Calculated properties

rock-salt SrTe (Fm-3m), (110) surface, 4.7 Å film | HSE06+D3(BJ) | theoretical smallest direct gap: 2.975 eV [lab value: bulk SrTe (Fm-3m): smallest direct gap 3.6 eV (optical spectroscopy)]
4H-Ge (0001), 19.7 Å thick hydrogen-passivated film | DFT (PBE) | theoretical smallest direct gap: 0.176 eV